Simulation summary

AuIn16Nb15O48 in P1
functional: r²SCAN+rVV10
volume: 16.1 Å³ per atom

Li4As2O7 in P-1
functional: DFT-r2SCAN
volume: 11.6 Å³ per atom

CuMg15S16 in I4/mmm
functional: r²SCANh
volume: 17.5 Å³ per atom

reidite-type HfSiO4
functional: DFT-r2SCAN
volume: 9.7 Å³ per atom
lab value: HfSiO4 (I41/amd): volume = 10.73 Å³/atom (diffraction)

Si2BP in I-42d
functional: DFT-r2SCAN
volume: 15.2 Å³ per atom

RbYTe2 in R-3m
functional: r²SCAN+rVV10
volume: 36.8 Å³ per atom

AgZnF3 in Pm-3m
functional: r²SCAN+rVV10
volume: 12.5 Å³ per atom
lab value: volume = 11.77 Å³/atom (diffraction)

AuP2 in P21/c
functional: DFT-r2SCAN
volume: 19.1 Å³ per atom

Nb2Te2S in P21/m
functional: DFT-r2SCAN
volume: 27.0 Å³ per atom

Ti3NiSi3 in C2/m
functional: DFT-r2SCAN
volume: 14.1 Å³ per atom

Hf5IrSb2 in I4/mcm
functional: DFT-r2SCAN
volume: 20.9 Å³ per atom

CaPo in Fm-3m
functional: r²SCAN+rVV10
volume: 34.4 Å³ per atom

K2Mg2O3 in P21/c
functional: DFT-r2SCAN
volume: 15.0 Å³ per atom

andalusite-type Al2GeO5
functional: DFT-r2SCAN
volume: 11.3 Å³ per atom

La2AgSi3 in Fmmm
functional: DFT-r2SCAN
volume: 22.6 Å³ per atom

TaMnIr2 in P4/mmm
functional: DFT-r2SCAN
volume: 14.8 Å³ per atom

Al3O3(PO4) in R3m
functional: DFT-HSE06
volume: 10.1 Å³ per atom

LaAg(CO3)2 in C2/c
functional: DFT-HSE06
volume: 14.2 Å³ per atom

Gd8CoAl7O24 in P-1
functional: DFT-HSE06
volume: 10.3 Å³ per atom

Y3GaSi3 in Cmcm
functional: DFT-r2SCAN
volume: 20.8 Å³ per atom

V16SbSe15 in Cm
functional: DFT-r2SCAN
volume: 18.6 Å³ per atom

BaTh31 in Pm-3m
functional: DFT-r2SCAN
volume: 32.4 Å³ per atom

MgZnSnO4 in Imma
functional: r²SCAN+rVV10
volume: 11.4 Å³ per atom

Pr3NbO4Br6 in P63/m
functional: r²SCAN+rVV10
volume: 22.1 Å³ per atom